Computed values

Task: estimate the rVV10 result for C₄H₁₀Se (P2₁) (at 4 gigapascals) (remark: without LO-TO splitting).
Answer: top zone-centre optical mode 3094 cm^-1

Q: What does DFT (PBEsol) give for AgCd₂GaS₄ (Pm) (remark: without LO-TO splitting)?
A: The top zone-centre optical mode is 361 cm^-1.

Q: What does SevenNet-0 (machine-learned potential) give for HgPbF6 (P-3) (remark: without LO-TO splitting)?
A: The top zone-centre optical mode is 481 cm^-1.

Q: What does DFT (r2SCAN) give for CrIr₂Sn (Fm3̄m) (remark: without LO-TO splitting)?
A: The top zone-centre optical mode is 222 cm^-1.

Task: estimate the r2SCAN+rVV10 result for C₁₅Bi₂O₁₅W₃ (P1̄) (remark: without LO-TO splitting).
Answer: top zone-centre optical mode 2130 cm^-1

Q: What does EAM (force field) give for Co₂NiPt₂ (R3m) (remark: without LO-TO splitting)?
A: The top zone-centre optical mode is 271 cm^-1.

Task: estimate the PET-OMat-S (machine-learned potential) result for GaSb₃P₃As (Pm) (remark: without LO-TO splitting).
Answer: top zone-centre optical mode 296 cm^-1

Q: What does DFT (PBEsol) give for PdS (P6₃/mmc) (remark: without LO-TO splitting)?
A: The top zone-centre optical mode is 223 cm^-1.
When PdS (tetragonal PdS, P42/m) is measured, the highest zone-centre phonon is 400.1 cm⁻¹ (ceramic, 10 K, Raman scattering).

Task: estimate the SevenNet-l3i5 (machine-learned potential) result for Y₂Pt₄In₃ (P3̄m1) (remark: doubtful: it relaxed to a cell whose proportions differ from the given one's by over 8%; without LO-TO splitting).
Answer: top zone-centre optical mode 170 cm^-1

Task: estimate the DFT (r2SCAN) result for Ir₃PtPd₃Al (C2/c) (remark: without LO-TO splitting).
Answer: top zone-centre optical mode 275 cm^-1

Q: What does DFT (PBEsol) give for Co₂AuSn (P4/mmm) ((100)-plane biaxial strain: -2%) (remark: without LO-TO splitting)?
A: The top zone-centre optical mode is 252 cm^-1.

Task: estimate the MACE-MPA-0 (machine-learned potential) result for ZrTaV₆ (Amm2) (remark: without LO-TO splitting).
Answer: top zone-centre optical mode 196 cm^-1

Task: estimate the rev-vdW-DF2 result for ordered In₀.₅Al₀.₅Sb (R3m) ((0001)-plane biaxial strain: +1%) (remark: without LO-TO splitting).
Answer: top zone-centre optical mode 295 cm^-1

Q: What does DFT (PBEsol) give for Ti₃MoC₄ (R3̄m) (remark: without LO-TO splitting)?
A: The top zone-centre optical mode is 730 cm^-1.

Task: estimate the MACE-MPA-0 (machine-learned potential) result for MoPd₅Si₄ (P4/mmm) (remark: without LO-TO splitting).
Answer: top zone-centre optical mode 274 cm^-1

Q: What does DFT (PBEsol) give for higher manganese silicide Mn₄Si₇ (remark: without LO-TO splitting)?
A: The top zone-centre optical mode is 541 cm^-1.

Q: What does DFT (r2SCAN) give for PuAl₂ (P6/mmm) (remark: not the ground state; doubtful: it relaxed to a cell whose proportions differ from the given one's by over 8%; without LO-TO splitting)?
A: The top zone-centre optical mode is 353 cm^-1.

Q: What does MACE-MPA-0 (machine-learned potential) give for TaWNbC₃ (P3m1) (remark: without LO-TO splitting)?
A: The top zone-centre optical mode is 593 cm^-1.

Q: What does MACE-MPA-0 (machine-learned potential) give for CeInOSe₂ (P4/nmm) (remark: without LO-TO splitting)?
A: The top zone-centre optical mode is 384 cm^-1.

Task: estimate the MACE-MPA-0 (machine-learned potential) result for KCd₂Ge₂As₃ (R3̄m) (remark: without LO-TO splitting).
Answer: top zone-centre optical mode 177 cm^-1

Task: estimate the rigid-ion Morse (force field) result for Ba₆SnO₈ (Fm3̄m) (remark: without LO-TO splitting).
Answer: top zone-centre optical mode 582 cm^-1

Q: What does EAM (force field) give for TiCo4Cu (F-43m) (remark: without LO-TO splitting)?
A: The top zone-centre optical mode is 439 cm^-1.

Q: What does PET-OMat-S (machine-learned potential) give for Cu₄P₆N₁₂O (I4̄3m) (remark: without LO-TO splitting)?
A: The top zone-centre optical mode is 1041 cm^-1.

Q: What does DFT (PBEsol) give for Au2InBi (P4/mmm) (remark: without LO-TO splitting)?
A: The top zone-centre optical mode is 119 cm^-1.

Task: estimate the MACE-MPA-0 (machine-learned potential) result for In₃GaP₂Sb₂ (Pm) (remark: without LO-TO splitting).
Answer: top zone-centre optical mode 288 cm^-1

Task: estimate the DFT (PBEsol) result for Sr₂TeSe₂ (I4/mmm) (remark: without LO-TO splitting).
Answer: top zone-centre optical mode 172 cm^-1

Q: What does optB88-vdW give for CaMgGa2Al (I-4m2) (remark: without LO-TO splitting)?
A: The top zone-centre optical mode is 286 cm^-1.

Task: estimate the SevenNet-0 (machine-learned potential) result for Nb₆C₅As (P3̄1m) (remark: without LO-TO splitting).
Answer: top zone-centre optical mode 652 cm^-1

Task: estimate the MACE-MPA-0 (machine-learned potential) result for LiScPb₂O₆ (R3) (remark: without LO-TO splitting).
Answer: top zone-centre optical mode 599 cm^-1

Task: estimate the PET-OMat-S (machine-learned potential) result for RbTlZn2Bi2 (P-3m1) (remark: without LO-TO splitting).
Answer: top zone-centre optical mode 149 cm^-1

Q: What does SevenNet-l3i5 (machine-learned potential) give for YMo₄Cu₃O₁₂ (Im3̄) (remark: without LO-TO splitting)?
A: The top zone-centre optical mode is 542 cm^-1.

Q: What does PET-OMAD-S (machine-learned potential) give for Ta₄AlPb (I422) (remark: without LO-TO splitting)?
A: The top zone-centre optical mode is 410 cm^-1.